DFT results

When Sm₄GaSbS₉ (Aea2) is calculated with AM05, the average volume per atom is 22.3 A^3/atom. In the lab, it shows a volume of 22.52 Å³/atom (293 K, diffraction). When α-Li₂IrO₃ is calculated with vdW-DF-cx (remark: without LO-TO splitting), the ω_max(Γ) is 599 cm-1. Experiment gives it a highest zone-centre phonon of 640 cm⁻¹ (powder, micro-Raman). When Zr₂Ga (I4/mcm) is calculated with rev-vdW-DF2, the magnetic moment per atom is 0.00 μ_B/atom. We ran HSE on demicheleite-(Br) (BiSBr) (Pnma) (cell and ions relaxed in r2SCAN+rVV10) and found that its calculated minimum direct energy gap is 2.82 eV. In the lab, BiSBr (Pnma) shows a smallest direct gap of 2.03 eV (film, photothermal deflection spectroscopy).